First-principles data

We ran GGA-PBEsol on a H dopant on a C site (H_C) (site 5 of 5) in C5Si7 (P3m1) (doped with 5% hydrogen) (remark: doubtful: the cells may differ in a second way, such as a distortion that only some of them made, so their differences needn't come from the stated change) and found that its lattice constant a is 3.075 Å, its lattice constant c is 17.07 Å and its change in volume per atom is -0.148 %. When the (001) TaW2 surface (Fmmm) (20.4-Å-thick slab) is calculated with optB86b-vdW (remark: doubtful: it includes the strain energy of another functional's geometry), the surface energy is 3.6 J/m2. When WSSe (P-3m1) is calculated with HSE06 hybrid DFT, the calculated widest gap near the Fermi level is 1.291 eV and the calculated gap between filled and empty levels is 1.291 eV. As measured, WSSe (P3m1) has an optical gap of 1.89 eV (film, 1 layer, 4 K, reflectance contrast and photoluminescence). We ran GGA-PBEsol on α-iron and found that its density of states within about 0.4 eV of the Fermi level is 0.937 states/eV per atom, its spin polarisation near the Fermi level is 35.02 % and its largest spin moment on one atom is 2.102 μB. Experiment gives it an ordered moment of 2.18 μB (for Fe, spin moment, 3d plus 4s, neutron diffraction).